DFT results

PET-OMAD-S (machine-learned potential) predicts that orthorhombic LaBiTe [Pnma] has an enthalpy of formation of -1.06 eV atom⁻¹.
r2SCAN+SOC predicts that a neutral Ti-on-Ta antisite in rhombohedral TiTa₂NbMo₄ [R3̄m] (32-atom cell) has a density of states N(E) averaged over approximately E_F ± 0.4 eV of 1.020 states/eV per atom.
WC predicts that tetragonal Y₂Zn₂Al [P4/mbm] has a density of states N(E) averaged over approximately E_F ± 0.2 eV of 0.889 states/eV per atom.
r²SCAN gives the (1 1 0) surface plane of tetragonal ordered Ta₂W₂.₅Mo₀.₅ [P4/mmm] (9.0 Å film) a surface energy per unit area of 3.16 J m⁻².
vdW-DF-cx predicts that Cl incorporated on the O sublattice (4-fold site) in orthorhombic Mg₂BiVO₆ [Cmcm] (1 in 24) has a calculated largest energy gap near the Fermi level of 2.959 eV and a calculated E_LUMO − E_HOMO of 0.000 eV.
Experimentally, MgO2 (Pa-3) has an optical gap of 4.41 eV (nanostructure, UV-Vis absorption). r2SCAN+rVV10 predicts that Co incorporated on the Mg sublattice in pyrite-type magnesium peroxide (1 in 16) has a calculated largest energy gap near the Fermi level of 1.994 eV and a calculated E_LUMO − E_HOMO of 1.994 eV.
PBEsol+D3(BJ) predicts that Te incorporated on the In sublattice in roquesite (copper indium sulfide) (1 in 8) (remark: doubtful) has a total spin magnetic moment of the cell of 0.255 μB and a largest local magnetic moment (spin contribution) of 0.052 μB.
DFT-LDA predicts that Se incorporated on the S sublattice (next to 4 Cd) in orthorhombic ordered Cd₀.₅Zn₀.₅S [Pmm2] (1 in 12) has a calculated largest energy gap near the Fermi level of 0.988 eV and a calculated E_LUMO − E_HOMO of 0.988 eV.
GGA-PBEsol predicts that MgCdS2 [Cm] has an electron effective mass of 0.20 m_0.
PBEsol+D3(BJ) gives B incorporated on the C sublattice in monoclinic BaCF [C2/m] (1 in 8) a total spin magnetic moment of the cell of 1 μB and a largest local magnetic moment (spin contribution) of 0.487 μB.
DFT-LDA gives hexagonal Zr₃Mn₃Ge₂Si [P6̄2m] a density of states N(E) averaged over approximately E_F ± 0.2 eV of 0.684 states/eV per atom, an electron spin polarization in an energy window around E_F of 16.51 % and a largest local magnetic moment (spin contribution) of 2.759 μB.
r²SCAN predicts that C incorporated on the N sublattice (next to 6 Nb) in hexagonal HfTa₂Nb₃N₆ [P6̄m2] (1 in 24) has a lattice parameter along the a axis of 2.991 Å, a unit cell dimension c of 16.71 Å, a doped-site bond distance d_avg, averaged over the 6 nearest neighbours of 2.204 Å and a relative change in mean atomic volume of 0.139 %.
HSE predicts that the (112̄0) surface plane of hexagonal BaAuO₂ [P6₃/mmc] (10.5 Å film) (remark: doubtful: a missing or small moment may come from starting with too little spin, or none) has a density of states N(E) averaged over approximately E_F ± 0.2 eV of 0.846 states/eV per atom.
GGA-PBEsol predicts that Pb incorporated on the Bi sublattice in tetragonal LaBiO₂Te [I4mm] (1 in 5) (remark: doubtful: the moment doesn't fit the electron count, so bands are partly filled on this k-mesh) has a total spin magnetic moment of the cell of 0.739 μB and a largest local magnetic moment (spin contribution) of 0.123 μB.
Measurements on undoped CaTiO3 (Pnma) find a band gap of 3.24 eV (powder, diffuse reflectance). CAM-B3LYP predicts that Co substituting for Ca in orthorhombic CaTiO3 [Pnma] (1 in 8) (remark: doubtful) has a calculated largest energy gap near the Fermi level of 6.569 eV.
HSE predicts that cubic V (vanadium) [Fd3̄m] has a density of states N(E) averaged over approximately E_F ± 0.2 eV of 1.097 states/eV per atom.
r²SCAN gives tetragonal NbMo₂ [I4/mmm] a density of states N(E) averaged over approximately E_F ± 0.2 eV of 0.442 states/eV per atom and a mean carrier speed at the Fermi energy of 8.012 10⁵ m/s.
HISS gives a neutral Sc-on-As antisite in tetragonal SrScAs [P4/nmm] (48-atom cell) a density of states N(E) averaged over approximately E_F ± 0.4 eV of 0.546 states/eV per atom.
PET-MAD-S 1.6 (machine-learned potential) predicts that a neutral Sb-on-Pd antisite (site 3 of 3) in tetragonal La₂Pd₄Sb₃As [P4̄m2] (30-atom cell, from the pure elements) has an E_form of 2.55 eV.
r²SCAN gives a neutral Ag vacancy (site 2 of 3) in Ni6AuAg3In2 [P3m1] (36-atom cell) an average nearest-neighbor outward relaxation at the defect site of -0.040 Å and a maximum host-atom displacement of 0.149 Å.
GGA-PBEsol predicts that orthorhombic Sr₆Zn₅Al [Cmmm] has a minimum optical phonon frequency ω_min at the Γ point (imaginary modes negative) of 42.84 1/cm.
HSE predicts that YScPd2 [Fm-3m] (remark: doubtful: it includes the strain energy of another functional's geometry) has an enthalpy of formation of -1.01 eV atom⁻¹.
r²SCAN predicts that Zn substituting for Ga (next to 12 Fe and 2 Ga) in Fe13Ga3 [Amm2] (1 in 6) has a lattice parameter along the a axis of 8.190 Å, a unit-cell parameter b of 5.696 Å, a unit cell dimension c of 8.301 Å, a doped-site bond distance d_avg, averaged over the 14 nearest neighbours of 2.685 Å and a relative change in mean atomic volume of -0.237 %.
r²SCAN predicts that CaScTaIr2 [I-4m2] has a density of states N(E) averaged over approximately E_F ± 0.2 eV of 0.683 states/eV per atom.
HSE predicts that a neutral H interstitial in monoclinic Mg₃Pb₄Se₇ [C2/m] (42-atom cell, from the pure elements) (remark: doubtful: it includes the strain energy of another functional's geometry) has an E_form of 1.97 eV.
HSE gives the (0 0 1) surface plane of tetragonal Ba₂ScO₄ [I4/mmm] (19.8 Å film) (remark: doubtful: it includes the strain energy of another functional's geometry) a surface energy per unit area of 0.47 J m⁻².
r²SCAN gives the (0001) surface plane of trigonal YF₃ (yttrium fluoride) [P3̄c1] (10.4 Å film) a conduction band minimum below the vacuum level of 1.08 eV.
HSE predicts that a neutral missing In atom (site 3 of 3) in triclinic In₃Ga₄AsSb₆ [P1] (28-atom cell) has a calculated E_LUMO − E_HOMO of 0.000 eV.
r²SCAN gives Ta4Nb2Si2C7P [Pm] (close pair) a minimum P–P separation of 3.256 Å.
GGA-PBEsol gives a neutral Ru-on-Ti antisite (site 1 of 3) in hexagonal Ti₆RuAlC₄ [P6̄m2] (48-atom cell) a density of states N(E) averaged over approximately E_F ± 0.4 eV of 0.405 states/eV per atom.
HSE gives the (1 0 1) surface plane of tetragonal V₅Mo₄Rh [P4/mmm] (5.9 Å film) a density of states N(E) averaged over approximately E_F ± 0.2 eV of 0.537 states/eV per atom.
MACE-MPA-0 (machine-learned potential) gives a neutral Ge vacancy (site 3 of 3) in Ge5Si7 [P2] (48-atom cell, Ge-rich) an E_form of 2.45 eV.